Computed values

* TiIrZnCu in F-43m: r2SCAN+SOC mean atomic volume 13.9 Å³ per atom
* tetragonal TiCuP2 in #129: MS-B86bl ΔHf -0.59 eV/atom
* tetragonal MgSr2Ba in #123: r²SCAN density of states within about 0.2 eV of the Fermi energy 1.285 states/eV per atom, Fermi velocity averaged over the Fermi surface 2.841 10⁵ m/s, direction-averaged Drude plasma frequency 2.842 eV, bare in-plane plasma frequency ωp,ab 2.774 eV, c-axis Drude plasma frequency 2.974 eV, ⟨ρλ⟩ (orientational average) 23.71 10⁻¹⁶ Ω m²
* trigonal InHgCsF6 in #149: PET-MAD-S 1.6 (machine-learned potential) ΔHf -2.48 eV/atom
* tetragonal AlAg5 in #123: PET-OMAD-S (machine-learned potential) (remark: without LO-TO splitting) top zone-centre optical mode 250 cm-1
* rhombohedral In4CaSb2 in #166: r²SCAN minimum optical phonon frequency ω_min at the Γ point (imaginary modes negative) 24.66 cm-1
* Cu3AsS4 in P-43m, +3% biaxial strain in the (111) plane: r2SCAN+SOC density of states within about 0.2 eV of the Fermi energy 0.368 states/eV per atom, elastic strain energy 14.13 meV atom⁻¹, ⟨σ∥⟩ (tension positive) 3.842 GPa
* monoclinic Mn6SSe2Te3 in #6, using the Mg6SSe2Te3 cell parameters: r2SCAN+rVV10 largest local spin magnetic moment μ_spin 4.579 μB
* trigonal Al4CuTi in #156: r²SCAN density of states within about 0.2 eV of the Fermi energy 0.629 states/eV per atom, direction-averaged Drude plasma frequency 5.008 eV, bare in-plane plasma frequency ωp,ab 5.549 eV, c-axis Drude plasma frequency 3.695 eV, ⟨ρλ⟩ (orientational average) 10.11 10⁻¹⁶ Ω m², ρλ perpendicular to the c-axis 9.148 10⁻¹⁶ Ω m²
* tetragonal B2PAs in #122, uniaxial strain ε = -4.5% along [110]: r²SCAN elastic strain energy 31.41 meV atom⁻¹, uniaxial tensile stress (negative in compression) -18.37 GPa
* rhombohedral BiFeO3 in R3c, -3% biaxial strain in the (0001) plane: PBEsol minimum optical phonon frequency ω_min at the Γ point (imaginary modes negative) 98.64 cm-1
* orthorhombic Al2Ga3InSb6 in #25: HSE06 calculated band gap Eg 0.88 eV
* tetragonal NbTiHfN3 in #107, under an applied pressure of 1.5 GPa: LDA density of states within about 0.2 eV of the Fermi energy 0.335 states/eV per atom
* tetragonal SnMg2SiP4 in #82: SCAN0 calculated band gap Eg 3.12 eV
* tetragonal AlHg2AgS4 in #121: PBEsol (remark: without LO-TO splitting) top zone-centre optical mode 415 cm-1
* tetragonal NiFePt2Ca4N2 in #139: r2SCAN+rVV10 density of states within about 0.2 eV of the Fermi energy 0.258 states/eV per atom, spin polarization P close to the Fermi level 58.97 %, largest local spin magnetic moment μ_spin 2.223 μB
* monoclinic CdLi2SiSe2STe in #8: PBEsol calculated band gap Eg 1.61 eV
* BaCaPdGa in R3m: r2SCAN+SOC density of states within about 0.2 eV of the Fermi energy 0.936 states/eV per atom
* trigonal FeV2 in #164: HSE06 ΔHf 0.16 eV/atom
* tetragonal AgBaSeF in #129: PBEsol ΔHf -2.05 eV/atom
* monoclinic W3Ta2Zr in #10, using the TiTa2W3 cell parameters: r2SCAN+SOC density of states within about 0.2 eV of the Fermi energy 0.923 states/eV per atom
* tetragonal Zr3La in #123: vdW-DF-cx ΔHf 0.11 eV/atom
* trigonal AgBa2 in #164: PBEsol ΔHf -0.09 eV/atom
* monoclinic Ag3Cs2H5 in #12: optB86b-vdW average electron effective mass 0.90 m0
* karelianite (V2O3): PBEsol calculated band gap Eg 0.00 eV; vs measured: V2O3 (monoclinic, antiferromagnetic insulator, C2/c): band gap 0.75 eV (single crystal, optical conductivity)
* cubic Na3AsS4 in #217: r2SCAN+D3(BJ) calculated Eg^dir 2.064 eV
* tetragonal AlP in #136, uniaxial strain ε = +1.5% along [001]: r²SCAN mean ε_trans -0.476 %
* tetragonal Pt3YP in #99: HSE06 bulk elastic modulus 184 GPa
* hexagonal Ni2B in #194: RPA@r2SCAN ΔHf 0.00 eV/atom; vs measured: Ni2B (tetragonal, I4/mcm): formation enthalpy -63.8 kJ/mol (298 K)
* trigonal Ga2In2As3Sb in #156, under an applied pressure of 2 GPa: r2SCAN+D3(BJ)-ATM mean atomic volume 26.0 Å³ per atom
* hexagonal GaPt2Sc in #194: mBEEF density of states within about 0.2 eV of the Fermi energy 0.551 states/eV per atom
* SnSiO4 in Pnc2: rMS-RPBEl mean atomic volume 10.1 Å³ per atom